DFT-PBEsol predicts that Mn2FePt9 (P4/mmm) has a density of states within about 0.4 eV of the Fermi energy of 0.839 states/eV per atom, a spin polarization ratio near the Fermi energy of 3.05 % and a highest spin moment of any atom of 3.785 Bohr magnetons.
DFT-PBE gives TiV2NbO8 (C2/m) a minimum optical phonon frequency ω_min at the Γ point (imaginary modes negative) of -149.8 cm-1.
optB88-vdW predicts that Hf2N4TiZr (No. 10) (-2% biaxial strain in the (001) plane) has a density of states within about 0.2 eV of the Fermi energy of 0.362 states/eV per atom.
PET-OMat-S (machine-learned potential) predicts that AsGaIn2Sb2 (No. 156) has a polycrystalline shear modulus in the Voigt-Reuss-Hill approximation of 21.01 GPa, a VRH Young's modulus of 53.80 GPa, an elastic modulus C11 of 72.21 GPa, an elastic modulus C12 of 27.42 GPa, an elastic modulus C13 of 22.16 GPa and an elastic modulus C33 of 79.73 GPa.
r2SCANh gives HfS5Se3Sn3 (No. 6) (on the lattice of TiSn3S5Se3) (remark: doubtful: the step to a band edge, which was taken from another method's bands, may not hold here) a computed direct band gap of 0.976 eV.
DFT (LDA) gives NbO3Sr (No. 127) (-0.8% uniaxial strain along [001]) a mean atomic volume of 13 Å³ per atom. As measured, unstrained NbO3Sr (Pnma) has a volume of 13.07 Å³/atom (diffraction).
DFT-PBE gives CoCuIn3 (No. 156) (-1% biaxial strain in the (11-20) plane) a lattice strain Δd/d0 of the (11-20) planes of 0.899 %.
DFT (LDA) predicts that CoCuNi2 (No. 10) has a density of states within about 0.2 eV of the Fermi energy of 1.356 states/eV per atom, an average band velocity magnitude at EF of 2.300 10⁵ m/s, a spin polarization ratio near the Fermi energy of -69.57 % and a highest spin moment of any atom of 1.574 Bohr magnetons.
DFT-PBE predicts that BaCaO6Zr2 (No. 123) (at 5 GPa) has an a-axis lattice constant of 4.134 Å, a lattice parameter c of 8.261 Å, a density ρ of 5.362 g/cm3, a ⟨dNN⟩ of 2.222 Å, a d_min(Zr–first shell) of 2.019 Å and a first-shell Zr bond distance (max.) of 2.111 Å.
SevenNet-l3i5 (machine-learned potential) gives Ba2NbO6Sn (No. 123) an enthalpy of formation of -2.5 eV atom⁻¹.
PBE+U predicts that Mn3Na2O8Sb (No. 159) has a magnetic moment per atom of 0.9 Bohr magnetons per atom.
DFT-PBEsol predicts that Al2InO6Sc (No. 164) (at 9 GPa) has a hole effective mass (harmonic mean over directions) of 1.520 m₀.
vdW-DF gives AlBN2 (No. 187) a mean atomic volume of 12 Å³ per atom.
DFT (r2SCAN) predicts that Al3La2LuO9 (No. 65) (at 1.5 GPa) has a mean atomic volume of 10 Å³ per atom.
DFT (r2SCAN) gives K5NaSe3 (No. 189) a hole effective mass (harmonic mean over directions) of 1.552 m₀.
PBE+D4 predicts that B4PAs2Sb (Pmm2) has an electron effective mass m* of 0.30 m₀.
r2SCAN+rVV10 predicts that Pb2SnZrO6 (Fm-3m) has a computed direct band gap of 2.998 eV.
SevenNet-0 (machine-learned potential) gives PtNi3Al4 (Pm) (+2% uniaxial strain along [010]) a mean atomic volume of 13 Å³ per atom.
hybrid DFT (HSE06) predicts that ordered AlAs0.25P0.75 (No. 215) has a computed band-gap energy of 2.0 eV.
PET-OMat-S (machine-learned potential) predicts that HfO6SnSr2 (No. 12) (at 1.5 GPa) has a mean atomic volume of 14 Å³ per atom.
HSE06@PBE predicts that ordered Sn0.2Si0.8C (No. 156) has a computed direct band gap of 3.416 eV.
DFT-PBEsol predicts that ordered Sc0.5In0.5N (No. 25) (-1.5% biaxial strain in the (001) plane) has a mean atomic volume of 12 Å³ per atom.
WC predicts that mercury(I) oxide (No. 224) (at 2 GPa) (remark: doubtful) has a density of states within about 0.2 eV of the Fermi energy of 0.362 states/eV per atom.
DFT-PBEsol gives Co4Fe5V (No. 123) (remark: doubtful) a computed band-gap energy of 0.0 eV.
DFT (r2SCAN) predicts that α-zirconium (-2.4% biaxial strain in the (0001) plane) has a density of states within about 0.2 eV of the Fermi energy of 0.868 states/eV per atom, an average band velocity magnitude at EF of 3.670 10⁵ m/s and an avg. in-plane stress (+ = tension) of -4.124 GPa.
WC predicts that CoTi (No. 221) has a density of states within about 0.2 eV of the Fermi energy of 1.087 states/eV per atom, an average band velocity magnitude at EF of 3.295 10⁵ m/s, a spin polarization ratio near the Fermi energy of 13.19 % and a highest spin moment of any atom of 0.720 Bohr magnetons.
DFT-PBE gives TaSi2C3 (P3m1) (+3% uniaxial strain along [0001], other dimensions held) a density of states within about 0.2 eV of the Fermi energy of 0.412 states/eV per atom.
DFT-PBEsol predicts that half-Heusler ErNiSb (-1.5% biaxial strain in the (001) plane) has a mean atomic volume of 20 Å³ per atom. In experiments on unstrained ErNiSb (F-43m), the volume is 20.55 Å³/atom (diffraction).
DFT-PBE predicts that NaCl-type cadmium telluride has a density ρ of 6.913 g/cm3, a ⟨dNN⟩ of 3.066 Å, an a-axis lattice constant of 6.132 Å and an average of the 6 shortest interatomic distances from the Cd site of 3.066 Å. In experiments on CdTe (F-43m), the density is 5.85 g/cm³ (300 K).
MACE-MPA-0 (machine-learned potential) predicts that AlCe2O6Ru (No. 123) has a bulk modulus of 197 GPa.
DFT-PBEsol predicts that N4Si2Zr (No. 160) has a ⟨dNN⟩ of 1.869 Å, an a-axis lattice constant of 5.744 Å and a mean first-shell distance ⟨R⟩ for the Zr site of 2.098 Å.
DFT (r2SCAN) gives Ba2O9SrZr3 (No. 25) (remark: doubtful: it includes the strain energy of another functional's geometry) an enthalpy of formation of -3.6 eV atom⁻¹.